Formula & Symmetry & Case & Functional & Remark & Volume [Å³ per atom] & lab value \\
\hline
CaCd4Zn2 & I4/mmm & - & HSE & - & 21.4 & - \\
triclinic Zn4SeS3F4 & P1, #1 & - & r2SCAN+D3(BJ) & - & 19.1 & - \\
TaMo2N3 & R32 & - & r2SCAN+SOC & - & 10.3 & - \\
orthorhombic NbMo5PtAg & Pmm2, #25 & - & optB88-vdW & - & 16.2 & - \\
gallium arsenide (GaAs) & - & [001] axis strained uniaxially by +1.5% & PET-OMat-S (machine-learned potential) & - & 24.0 & unstrained GaAs (F-43m): volume = 22.59 Å³/atom (diffraction) \\
hexagonal Nb4ZnC2S & P-6m2, #187 & - & r²SCAN & - & 14.1 & - \\
ThOsH6 & R-3m & at 6 GPa & PBEsol+SOC & - & 7.9 & - \\
Y2CN2O2 & P-3m1 & - & GGA-PBEsol & - & 13.7 & - \\
rhombohedral BaAuZn2 & R3m, #160 & - & OFR2 & - & 24.6 & - \\
trigonal SrMgCu2Ge2 & P-3m1, #164 & - & GGA-PBEsol & - & 18.5 & - \\
tetragonal AgCuIn2Te4 & I-42m, #121 & -1% biaxial strain parallel to (001) & r2SCAN+D3(BJ) & - & 31.3 & - \\
Ba2V2Se2OF2 & I4/mmm & -0.75% uniaxial strain along [100] & SevenNet-0 (machine-learned potential) & not the ground state & 20.4 & - \\
tetragonal Ba2HfSe4 & I4/mmm, #139 & - & GGA-PBEsol & - & 30.1 & - \\
monoclinic Cd2ScPd2 & C2/m, #12 & - & GGA-PBEsol & - & 17.4 & - \\
monoclinic SnHgZn3S3Te2 & Cm, #8 & - & GGA-PBEsol & - & 25.1 & - \\
rhombohedral Pt2NiAl3 & R3m, #160 & -0.5% biaxial strain parallel to (11-20) & GGA-PBEsol & - & 16.3 & - \\
monoclinic MgCu2SiSeTe3 & Cm, #8 & - & r²SCAN & - & 26.2 & - \\
MnP-type tungsten phosphide & Pnma, #62 & -1% biaxial strain parallel to (010) & r²SCAN & - & 14.4 & unstrained WP (Pnma): volume = 14.39 Å³/atom (diffraction) \\
rhombohedral Hg2Zn3SeTe4 & R3m, #160 & - & r²SCAN & - & 30.1 & - \\
Ag2In3Al3 & R32 & - & GGA-PBEsol & - & 19.8 & - \\
tetragonal NaAuAl2Se4 & I-4, #82 & - & N12 & - & 24.9 & - \\
orthorhombic MgCd2HgTe4 & Amm2, #38 & - & PET-OMat-S+D3(BJ) (machine-learned potential) & - & 34.4 & - \\
monoclinic Ba2Rh2Si3Ge3 & C2, #5 & - & GGA-PBEsol & - & 19.7 & - \\
cubic NiAlSb & F-43m, #216 & - & SG4 & - & 17.1 & - \\